{"compound": "BBa2BrN2", "space_group": "R-3m, #166", "method": "DFT (LDA)", "volume [Å³/atom]": 23.9}
{"compound": "AlAu4Ca2GaMg2", "space_group": "C222, #21", "method": "DFT-PBEsol", "volume [Å³/atom]": 20.8}
{"compound": "BaCaO4Sr2", "space_group": "Cmmm, #65", "method": "DFT (LDA)", "volume [Å³/atom]": 16.4}
{"compound": "hexagonal B2Ta", "method": "DFT (r2SCAN)", "volume [Å³/atom]": 9.1, "expt.": "volume = 8.93 Å³/atom (diffraction)"}
{"compound": "Ge4NiPt3Zr4", "space_group": "R3m, #160", "method": "r²SCAN+rVV10", "volume [Å³/atom]": 18.7}
{"compound": "TiIr7", "space_group": "Fm-3m", "system": "-1% biaxial strain in the (001) plane", "method": "OFR2", "volume [Å³/atom]": 14.0}
{"compound": "O6V2Zn", "space_group": "Amm2, #38", "method": "DFT-PBEsol", "volume [Å³/atom]": 14.8, "expt.": "O6V2Zn (C2): volume = 11.07 Å³/atom (diffraction)"}
{"compound": "Cu2Se4SnZn", "space_group": "I-42m, #121", "method": "HISS", "volume [Å³/atom]": 23.1, "expt.": "volume = 22.93 Å³/atom (diffraction)"}
{"compound": "CNb2O3Zr2", "space_group": "Cmmm, #65", "method": "DFT-PBEsol", "volume [Å³/atom]": 11.4}
{"compound": "Ba3Hf2S7", "space_group": "I4/mmm", "method": "optB88-vdW", "volume [Å³/atom]": 26.7}
{"compound": "Br5Fr2Li3", "space_group": "C2/m, #12", "method": "DFT-PBEsol", "volume [Å³/atom]": 31.1}
{"compound": "InTi3Zn2", "space_group": "P4/mmm, #123", "method": "DFT (r2SCAN)", "volume [Å³/atom]": 16.4}
{"compound": "In4BNP4", "space_group": "Cm", "method": "hybrid DFT (HSE06)", "volume [Å³/atom]": 20.2}
{"compound": "Cu2GaIr", "space_group": "P4/mmm, #123", "method": "DFT (LDA)", "volume [Å³/atom]": 12.4}
{"compound": "MoNiSi2", "space_group": "P4/nmm, #129", "method": "DFT-PBEsol", "volume [Å³/atom]": 12.8}
{"compound": "BiSb3Se6", "space_group": "Cm, #8", "method": "HSE06+D3(BJ)", "volume [Å³/atom]": 26.6}
{"compound": "RbSTl", "space_group": "R3m, #160", "method": "DFT (LDA)", "volume [Å³/atom]": 31.5}
{"compound": "SrCa2Te3", "space_group": "P-3m1", "method": "DFT-PBEsol", "remark": "doubtful: it relaxed to a cell whose proportions differ from the given one's by over 8%", "volume [Å³/atom]": 32.7}
{"compound": "Al2AuZr", "space_group": "P4/mmm, #123", "method": "DFT-PBEsol", "volume [Å³/atom]": 17.1}
{"compound": "As3Ga5InSb3", "space_group": "P3m1, #156", "method": "PET-MAD-S 1.6 (machine-learned potential)", "volume [Å³/atom]": 26.8}
{"compound": "Ag2MgSi2Sr", "space_group": "P-3m1, #164", "method": "r²SCAN+rVV10", "volume [Å³/atom]": 20.5}
{"compound": "NaS2Y", "space_group": "R3m, #160", "method": "DFT (r2SCAN)", "volume [Å³/atom]": 23.2, "expt.": "NaS2Y (R-3m): volume = 22.49 Å³/atom (302 K, diffraction)"}
{"compound": "PdSi2Zr6", "space_group": "P-62m, #189", "method": "PET-MAD-S 1.6 (machine-learned potential)", "volume [Å³/atom]": 20.1}
{"compound": "Bi2Na2O2SSe", "space_group": "P4mm, #99", "method": "DFT-PBEsol", "volume [Å³/atom]": 18.8}